Calculated properties

At the rMS-RPBEl level, AuFeRh in P4/nmm, tetragonal (remark: doubtful: it includes the strain energy of another functional's geometry) shows a formation energy from the elements of 0.0 eV atom⁻¹.
At the HSE06 level, BaCa2Sn in Cmcm, orthorhombic shows a volume per atom of 41 Å^3/atom.
At the TM level, LaMnNP in P4/nmm, tetragonal (spins ferromagnetic) (remark: doubtful: it includes the strain energy of another functional's geometry) shows a formation energy from the elements of -1.2 eV atom⁻¹.
According to r2SCAN, Ag2CuNbS3Te in Cm, monoclinic (Cm order with 50% unlike pairs) has an energy relative to the Cm ordering with 67% unlike pairs of 12.70 meV/atom.
At the N12 level, W2Co3PtNi2 in Pmm2 shows an average DOS within approximately ±0.2 eV of the Fermi level of 0.807 states/eV per atom.
At the MACE-MPA-0 (machine-learned potential) level, Co2NiPd3 in P3m1, trigonal shows a lowest ω_opt(Γ) (< 0 if imaginary) of 52.23 cm⁻¹.
According to HSE06, InSbSe2 in R3m, rhombohedral has a theoretical energy band gap of 0.5 eV.
At the TASK level, Cl2Ge3H10N2O4 in P-1, triclinic (remark: doubtful) shows an orientationally averaged effective hole mass (harmonic average) of 6.521 m_e.
At the LDA level, AlGaNb2O8 in Cm, monoclinic (remark: doubtful: it includes the strain energy of another functional's geometry) shows a formation energy from the elements of -3.0 eV atom⁻¹.
According to B1WC, Bi2Te3 in R-3c, rhombohedral has a theoretical direct gap Eg,dir of 1.298 eV. Measurements on Bi2Te3 (R-3m) find a smallest direct gap of 0.18 eV.
At the PET-OMat-S+D3(BJ) (machine-learned potential) level, K5AgAs2 in R-3m shows a lowest ω_opt(Γ) (< 0 if imaginary) of 51.42 cm⁻¹.
At the r2SCAN level, Al2As3B3Sb2 in Imm2, orthorhombic (+3% uniaxial strain along [010], other dimensions held) shows an average DOS within approximately ±0.2 eV of the Fermi level of 0.079 states/eV per atom, an E_strain of 9.260 meV/atom and a uniaxial stress (+ tensile, − compressive) of 4.829 GPa.
According to rVV10, Sn3Te4 in R-3m, rhombohedral (-0.75% biaxial strain in the (0001) plane) has a volume per atom of 34 Å^3/atom.
At the mBEEF level, C16H11IO in P1, triclinic (remark: doubtful: it includes the strain energy of another functional's geometry) shows a formation energy from the elements of -0.1 eV atom⁻¹.
According to PBEsol, Pt7Ti in I4/mmm, tetragonal has a volume per atom of 15 Å^3/atom.
According to LDA, CaIn3 in Pm-3m has an incompressibility of 51 GPa.
At the AM05 level, InRuScTa in P4mm, tetragonal shows a volume per atom of 18 Å^3/atom.
At the HSE06 level, Ag5MgSr in I-4m2, tetragonal (+1% biaxial strain in the (001) plane) shows an average DOS within approximately ±0.2 eV of the Fermi level of 0.348 states/eV per atom, an E_strain of 1.329 meV/atom and an average in-plane stress (σxx + σyy)/2 (tensile > 0) of 1.058 GPa.
According to vdW-DF2, La4AsSe2S in Fmmm has an average DOS within approximately ±0.4 eV of the Fermi level of 0.600 states/eV per atom.
According to rVV10, C3H6N10O3 in P1, triclinic (at 2 GPa) has a volume per atom of 9 Å^3/atom. As measured, C3H6N10O3 (P1) at ambient pressure has a volume of 9.53 Å³/atom (296 K, diffraction).
According to r2SCAN, BaLa5S8 in I-4 has a formation energy from the elements of -2.5 eV atom⁻¹.
According to r2SCAN, Ag2Cl6LiP in R3, rhombohedral has a volume per atom of 33 Å^3/atom.
According to rVV10, C2H8FN4O4P in Cc, monoclinic (-2.4% uniaxial strain along [001], other dimensions held) has an E_strain of 0.426 meV/atom and a uniaxial stress (+ tensile, − compressive) of -0.722 GPa.
According to OFR2, AlCu4La5 in P4/mmm, tetragonal (remark: doubtful) has an average DOS within approximately ±0.2 eV of the Fermi level of 0.772 states/eV per atom.
According to HSE06, h-BN in P63/mmc, hexagonal (+1.5% uniaxial strain along [1-100]) has a theoretical energy band gap of 4.7 eV. Experimentally, unstrained BN (hexagonal, P63/mmc) has a band gap of 6.4 eV (approximate).
According to SOGGA, Hf2S in P63/mmc, hexagonal has a theoretical energy band gap of 0.0 eV.
At the HSE06 level, MgPb5Se2Te4 in P3m1, trigonal shows a theoretical direct gap Eg,dir of 1.349 eV.
At the PBEsol level, Ce2CuO4 in I4/mmm shows an average DOS within approximately ±0.2 eV of the Fermi level of 1.340 states/eV per atom, a spin polarisation in the vicinity of the Fermi level of 80.89 %, a polycrystalline shear modulus in the Voigt-Reuss-Hill approximation of 66.21 GPa, a VRH-averaged elastic modulus E of 174.4 GPa, an elastic stiffness c11 of 281.1 GPa and an elastic stiffness c12 of 153.9 GPa.
According to MACE-MPA-0 (machine-learned potential), MnPd2Sc in P4/mmm, tetragonal has a lowest ω_opt(Γ) (< 0 if imaginary) of 107.2 cm⁻¹.
At the PBEsol level, AlN7Sc6 in I4/mmm, tetragonal (at 3 GPa) shows a volume per atom of 11 Å^3/atom.
According to r2SCAN, GeMn5 in R32, rhombohedral (remark: not the ground state; doubtful) has a formation energy from the elements of 0.0 eV atom⁻¹.
At the PET-OMAD-S (machine-learned potential) level, Na2InH5 in P4/mmm (remark: without LO-TO splitting) shows a highest-frequency Γ mode without LO–TO splitting of 1650 cm⁻¹.